DFT results

Cd6SSe4Te (P3m1)
functional: MACE-MPA-0 (machine-learned potential)
shear modulus (Hill average): 13.44 GPa
Young's modulus (Hill average): 36.20 GPa
elastic constant C11: 57.55 GPa
elastic constant C12: 32.76 GPa
elastic constant C13: 26.08 GPa
elastic constant C33: 69.13 GPa

ZrMoN2 (P-6m2)
functional: PET-MAD-S 1.6 (machine-learned potential)
elastic constant C44: 142.8 GPa

CaLiP (No. 189)
functional: DFT (LDA)
hole mass (harmonic mean over directions): 0.304 m_e

SnTi2PbO6 (No. 99), -0.75% isotropic strain within the (110) plane
functional: DFT-r2SCAN
remark: doubtful
electron effective mass: 1.02 electron masses

Pb2ScSbS6 (No. 225)
functional: DFT-PBE
remark: doubtful: it includes the strain energy of another functional's geometry
formation energy: -0.36 eV per atom

SiSn (No. 8)
functional: DFT (LDA)
remark: doubtful: it includes the strain energy of another functional's geometry
formation energy: 0.15 eV per atom

Ga3Te (Fm-3m)
functional: PET-OMat-S (machine-learned potential)
volume: 23.8 Å³ per atom

copper indium telluride (No. 166)
functional: PET-OMat-S (machine-learned potential)
volume: 25.2 Å³ per atom
experiment: CuInTe2 (I-42d): volume = 29.33 Å³/atom (diffraction)

wurtzite cadmium telluride (No. 186)
functional: DFT-PBEsol
volume: 34.3 Å³ per atom
experiment: CdTe (F-43m): volume = 34.01 Å³/atom (diffraction)

Ti2CaBaO6 (No. 225), biaxially strained by +1.5% in the (111) plane, cell otherwise fixed
functional: PBE0
theoretical band gap: 3.85 eV

hafnium titanate (No. 31), under 10 GPa
functional: DFT-PBE
lattice constant a: 3.088 Å
lattice constant b: 9.333 Å
lattice constant c: 4.654 Å
density: 7.188 g/cm³
mean distance to the nearest neighbour: 1.976 Å
shortest distance from Hf to its first shell of neighbours: 2.047 Å
experiment: HfTiO4 (Pbcn) at ambient pressure: density = 7.21 g/cm³

monoclinic indium monoselenide, under 1 GPa
functional: PET-OMat-S+D3(BJ) (machine-learned potential)
remark: doubtful: it relaxed to a cell whose proportions differ from the given one's by over 8%
lowest optical phonon at the zone centre (negative if imaginary): 16.62 cm⁻¹

Al3Ga3P5As (No. 156)
functional: revPBE
hole mass (harmonic mean over directions): 0.344 m_e

AlInSb2 (No. 160), -2% uniaxial deformation along [0001]
functional: DFT-PBE
hole mass (harmonic mean over directions): 0.062 m_e
energy relative to the unstrained cell: 3.223 meV/atom
uniaxial stress, positive in tension: -1.501 GPa

Co5Ag6Al (P3m1)
functional: BLYP
density of states within about 0.4 eV of the Fermi level: 0.793 states/eV per atom
spin polarisation near the Fermi level: -62.74 %
largest spin moment on one atom: 1.755 μB

ZnGePAs (No. 156)
functional: DFT-PBEsol
bulk modulus: 70 GPa

ScB2N3 (Amm2), on the lattice of AlB2N3
functional: rev-vdW-DF2
remark: doubtful
hole mass (harmonic mean over directions): 1.393 m_e

AlTlMg2 (No. 216)
functional: PET-OMat-S (machine-learned potential)
formation energy: 0.12 eV per atom

Cd5Se2Te3 (No. 160)
functional: DFT-PBEsol
remark: doubtful: the gap is so narrow that the bands may be crossed or inverted
theoretical smallest direct gap: 0.086 eV

titania (No. 137), under 16 GPa
functional: DFT-HSE06
theoretical smallest direct gap: 4.049 eV
experiment: TiO2 (anatase, I41/amd) at ambient pressure: smallest direct gap = 3.98 eV (experiment quoted from earlier work)

Ag (Fm-3m)
functional: GFN1-xTB (tight binding)
longitudinal speed of sound in a polycrystal: 3.872 km/s
transverse speed of sound in a polycrystal: 1.513 km/s
elastic Debye temperature: 191.7 K
experiment: longitudinal speed of sound = 3.63 km/s (ultrasonic), transverse speed of sound = 1690 m/s (fcc), Debye temperature = 215 K (representative value)

Au3NaS2 (No. 12)
functional: DFT-r2SCAN
volume: 23.3 Å³ per atom

HfTi3Si4 (Pmc21)
functional: DFT-r2SCAN
volume: 15.4 Å³ per atom

Sn2CuAu (No. 164)
functional: DFT-PBEsol
volume: 20.3 Å³ per atom